According to PBEsol, Pd3In (Pm-3m, #221) (remark: doubtful) has an average DOS within approximately ±0.4 eV of the Fermi level of 0.654 states/eV per atom.
At the LAK level, Nb2AlC MAX phase (P63/mmc) shows an average DOS within approximately ±0.4 eV of the Fermi level of 0.328 states/eV per atom.
According to PBE, Ag (Fm-3m) has an average DOS within approximately ±0.4 eV of the Fermi level of 0.290 states/eV per atom, a Hill shear modulus of 27.97 GPa, an isotropic Young's modulus in the Voigt–Reuss–Hill (VRH) scheme of 76.13 GPa, a single-crystal elastic constant C11 of 111.6 GPa, a single-crystal elastic constant C12 of 81.16 GPa and a single-crystal elastic constant C44 of 42.02 GPa. In the lab, Ag (Fm-3m) shows a shear modulus of 29 GPa (fcc), a Young's modulus of 75.8 GPa (fcc), a C11 of 124 GPa (single crystal, 300 K), a C12 of 93.4 GPa (fcc, 298 K) and a C44 of 46.1 GPa (fcc, 298 K).
At the r2SCAN level, ordered PtGe0.5Si0.5 (Pm, #6) shows an average DOS within approximately ±0.4 eV of the Fermi level of 0.251 states/eV per atom.
According to LDA, H_i^0 in beta1-Ni3Si (32 atoms per supercell) has an average DOS within approximately ±0.4 eV of the Fermi level of 0.483 states/eV per atom.
At the r2SCAN+D3(BJ) level, Ta substituting for Mo in TiMoSe4 (P-6m2) (1 in 4) shows an average DOS within approximately ±0.4 eV of the Fermi level of 0.383 states/eV per atom.
According to PBE, ordered Sn0.625Ge0.375 (P-43m, #215) has an average DOS within approximately ±0.4 eV of the Fermi level of 0.105 states/eV per atom and a mixing energy relative to Ge and Sn in the Fd-3m structure of 38.48 meV atom⁻¹.
According to PBEsol, N_C in ordered Si1.5Ge0.5C (I-4m2, #119) (sublattice concentration 1/10) has an average DOS within approximately ±0.4 eV of the Fermi level of 0.218 states/eV per atom.
According to r2SCAN, Va_O^0 (site 4 of 4) in KLaFeTaO6 (P4mm, #99) (30 atoms per supercell) (remark: not the ground state) has an average DOS within approximately ±0.4 eV of the Fermi level of 0.177 states/eV per atom, a near-E_F spin polarization of -85.19 %, a total magnetization of the cell of 11.29 μB and a largest local magnetic moment (spin contribution) of 3.671 μB.
According to PBEsol, K2Cu2Cl3Br3 (Cm, #8) has an average DOS within approximately ±0.4 eV of the Fermi level of 0.575 states/eV per atom.
According to PBE, a neutral Se vacancy (site 2 of 7) in Nb4Se7Te (P3m1) (36-atom cell) (remark: doubtful) has an average DOS within approximately ±0.4 eV of the Fermi level of 0.696 states/eV per atom.
At the PBEsol level, Ag_Cu in fluorite-type Al2Cu (Fm-3m, #225) (sublattice concentration 1/8) shows an average DOS within approximately ±0.4 eV of the Fermi level of 0.273 states/eV per atom.
At the WC level, α′-FeCo (remark: doubtful) shows an average DOS within approximately ±0.4 eV of the Fermi level of 0.670 states/eV per atom and a near-E_F spin polarization of -54.82 %.
According to LDA, Si_Al in Mo2CuNiAl8 (P4/mmm, #123) (sublattice concentration 1/16) has an average DOS within approximately ±0.4 eV of the Fermi level of 0.193 states/eV per atom.
According to LDA, Pb_Bi in BiTaN2S (P-6m2, #187) (sublattice concentration 1/6) has an average DOS within approximately ±0.4 eV of the Fermi level of 0.212 states/eV per atom.
At the PBEsol level, Va_Ag^0 in gamma-CuTi-type ZrAg (32 atoms per supercell) shows an average DOS within approximately ±0.4 eV of the Fermi level of 0.575 states/eV per atom.
According to SCAN, half-Heusler LuPtBi (F-43m, #216) has an average DOS within approximately ±0.4 eV of the Fermi level of 0.061 states/eV per atom.
At the LDA level, B_C in V2CN (P4/mmm, #123) (12.5% B-doped) shows an average DOS within approximately ±0.4 eV of the Fermi level of 0.660 states/eV per atom.
According to r2SCAN, Ga2Al2N3P (P3m1) has an average DOS within approximately ±0.4 eV of the Fermi level of 0.050 states/eV per atom.
According to WC, Nb_V in MoPt2-type VNi2 (biaxial ε_∥ = -0.5% on (100), 20% Nb) has an average DOS within approximately ±0.4 eV of the Fermi level of 0.848 states/eV per atom.
According to PBEsol, CoRhCu2Al8 (P422, #89) has an average DOS within approximately ±0.4 eV of the Fermi level of 0.452 states/eV per atom and a ΔE_mix vs. I422 RhCuAl4 and I422 CoCuAl4 of -0.481 meV atom⁻¹.
According to PBE, O_N (site 4 of 4) in Ga5AlN4P2 (P3m1, #156) (25% O-doped) has an average DOS within approximately ±0.4 eV of the Fermi level of 0.125 states/eV per atom.
At the PBEsol level, Nb2C (Pnma, #62) shows an average DOS within approximately ±0.4 eV of the Fermi level of 0.444 states/eV per atom.
At the PBEsol level, Va_Ru^0 in MoRu3 (P6_3/mmc, #194) (24 atoms per supercell) shows an average DOS within approximately ±0.4 eV of the Fermi level of 1.004 states/eV per atom.